Calculated properties

According to r2SCAN-L, Mg3Zn3SSe2Te3 [Pm] (remark: doubtful: it includes the strain energy of another functional's geometry) has a ΔE_mix vs. Pm Zn6SSe2Te3 and Pm Mg6SSe2Te3 of 12.34 meV per atom.

According to MACE-MPA-0 (machine-learned potential), Hf4PtPd [P4/mmm] has a lowest q = 0 optical phonon frequency ν_opt (minus sign if imaginary) of 60.63 1/cm.

At the TM level, FeSi (iron monosilicide) [Pm-3m, no. 221] (-2% biaxial strain in the (110) plane) shows an average volume per atom of 10 Å3/atom.

According to rVV10, C2H3AuClN [P21/m, no. 11] has a lowest q = 0 optical phonon frequency ν_opt (minus sign if imaginary) of 24.00 1/cm.

According to hybrid DFT (HSE06), PdTiGe [F-43m, no. 216] (remark: without LO-TO splitting) has a highest-frequency Γ mode without LO–TO splitting of 251 1/cm.

At the r2SCAN+D3(BJ) level, Ba4SbTe2Br [I4/mmm, no. 139] (remark: without LO-TO splitting) shows a highest-frequency Γ mode without LO–TO splitting of 117 1/cm.

At the DFT (r2SCAN) level, scheelite-type calcium molybdenum oxide (-2% biaxial strain in the (001) plane) (remark: without LO-TO splitting) shows a highest-frequency Γ mode without LO–TO splitting of 905 1/cm. In experiments on unstrained CaMoO4 (I41/a), the highest zone-centre phonon is 877 cm⁻¹ (Raman spectroscopy).

According to r2SCAN+rVV10, ordered W0.75Mo0.25S0.75Se1.25 [P3m1, no. 156] (at 3 GPa) has a calculated direct band gap of 1.080 eV.

According to DFT-LDA, Hf2AlO [P63/mmc] (remark: doubtful: it includes the strain energy of another functional's geometry) has an E_f of -1.6 eV/atom.

According to OFR2, WMoSi2C4 [P3m1] (+1% uniaxial strain along [0001]) has an average volume per atom of 12 Å3/atom.

At the DFT (r2SCAN) level, Cd3Se2Te [Pmm2, no. 25] shows a lowest q = 0 optical phonon frequency ν_opt (minus sign if imaginary) of 27.14 1/cm, a directionally averaged lattice thermal conductivity κL at room temperature of 4.016 W/mK and a Tr(κL)/3 at room temperature with zero isotopic mass variance of 4.054 W/mK.

At the hybrid DFT (HSE06) level, ZnCaSrN2 [I4mm, no. 107] shows a calculated band gap of 1.7 eV.

At the DFT (r2SCAN) level, Ti2C (dititanium carbide) [P42/mnm, no. 136] (on the lattice of Zr2C) shows an electrical resistivity at 300 K of 87 uOhm cm.

At the DFT-LDA level, GeO2 (germanium oxide) [Pna21, no. 33] (+1% uniaxial strain along [100], other dimensions held) shows a calculated direct band gap of 4.027 eV. Measurements on unstrained GeO2 (rutile, P42/mnm) find a band gap of 4.68 eV (10 K, optical absorption).

According to DFT (PBEsol), KF3 [R-3m] has a compression modulus of 26 GPa.

At the HISS level, ordered PbS0.5Se0.25Te0.25 [I-4m2, no. 119] (at 1.5 GPa) shows a calculated direct band gap of 0.478 eV.

According to SOGGA11, RhLi2O2F [P-3m1, no. 164] has an ε(0) of 35.

At the DFT (PBEsol) level, Nb2Co3Rh3 [Fmmm] shows an average volume per atom of 13 Å3/atom.

According to hybrid DFT (HSE06), Mg5Ni [P4/mmm] (remark: without LO-TO splitting) has a highest-frequency Γ mode without LO–TO splitting of 284 1/cm.

At the N12-SX level, LaHTeSe [Pm, no. 6] shows an average volume per atom of 28 Å3/atom.

At the WC level, AgSr2 [I4/mmm, no. 139] (on the lattice of Ba2Ag) shows an average Fermi velocity of 3.978 10⁵ m/s.

According to PBEsol+D3(BJ), SnLa2PbO6 [R3, no. 146] has an average volume per atom of 16 Å3/atom.

According to DFT (r2SCAN), CuHfGeSi [P4/nmm, no. 129] has a ρab (phonon-limited, 300 K) of 16.36 uOhm cm, a phonon-induced electrical resistivity in the c direction at room temperature of 31.02 uOhm cm, an electron-phonon coupling strength λ of 0.431 and an electron mean free path (EMFP) at room temperature of 7.582 nm.

According to DFT-LDA, VLuBa2O6 [Fm-3m, no. 225] has a calculated direct band gap of 1.573 eV.